{"compound": "LaNbS4", "space_group": "P2_1/c", "method": "r2SCAN+rVV10", "volume [Å³ per atom]": 24}
{"compound": "Ti2FeCoSi", "space_group": "P4/nmm", "method": "r2SCAN meta-GGA", "formation energy [eV per atom]": -0.3}
{"compound": "WRu3", "space_group": "P6_3/mmc", "method": "r2SCAN meta-GGA", "bulk modulus [GPa]": 335}
{"compound": "W3Co2Al", "space_group": "P4/mmm", "method": "r2SCAN meta-GGA", "formation energy [eV per atom]": 0.0}
{"compound": "Ag3SbO3", "space_group": "R-3", "method": "r2SCAN+rVV10", "volume [Å³ per atom]": 15}
{"compound": "GdSc3O6", "space_group": "P2_1/c", "method": "r2SCAN meta-GGA", "formation energy [eV per atom]": -3.8}
{"compound": "TaReB4", "space_group": "Pmma", "method": "r2SCAN meta-GGA", "volume [Å³ per atom]": 10}
{"compound": "VCu3P2", "space_group": "Pmc2_1", "method": "r2SCAN+rVV10", "formation energy [eV per atom]": -0.2}
{"compound": "Sr3MnO5", "space_group": "P4/mmm", "method": "r2SCAN+U", "formation energy [eV per atom]": -2.8}
{"compound": "MnPdGe", "space_group": "Pnma", "method": "r2SCAN meta-GGA", "remark": "the magnetic order is undecided", "largest atomic moment [μB]": 3.95, "magnetisation [T]": 0.00, "size of the spin polarisation at Fermi level [%]": 0.00, "lead of parallel spins over the best other order [meV per magnetic atom]": -2.6, "lab value": "MnPdGe (P-62m): net moment = 1.17 μB/atom (at 6 K)"}
{"compound": "V4BS8", "space_group": "F-43m", "method": "r2SCAN meta-GGA", "formation energy [eV per atom]": -1.0}
{"compound": "Mg2CoSe3", "space_group": "P-3m1", "method": "r2SCAN+rVV10", "remark": "the magnetic order is undecided", "largest atomic moment [μB]": 2.47, "magnetisation [T]": 0.00}
{"compound": "Mn4N3", "space_group": "I4/mmm", "system": "(100) surface", "method": "r2SCAN meta-GGA", "surface energy [J/m²]": 0.8}
{"compound": "LiInSe2", "space_group": "Pna21", "method": "G0W0 with the Wannier-Mott model (from r2SCAN)", "remark": "with the binding by the Wannier-Mott model", "calculated optical gap by G0W0 and the Bethe-Salpeter equation [eV]": 3.06, "lab value": "band gap = 2.85 eV"}
{"compound": "Y4InN5", "space_group": "P3m1", "method": "r2SCAN meta-GGA", "volume [Å³ per atom]": 15}
{"compound": "MnFe2IrB2", "space_group": "I4_1md", "method": "r2SCAN meta-GGA", "net magnetic moment [μB per atom]": 0.0}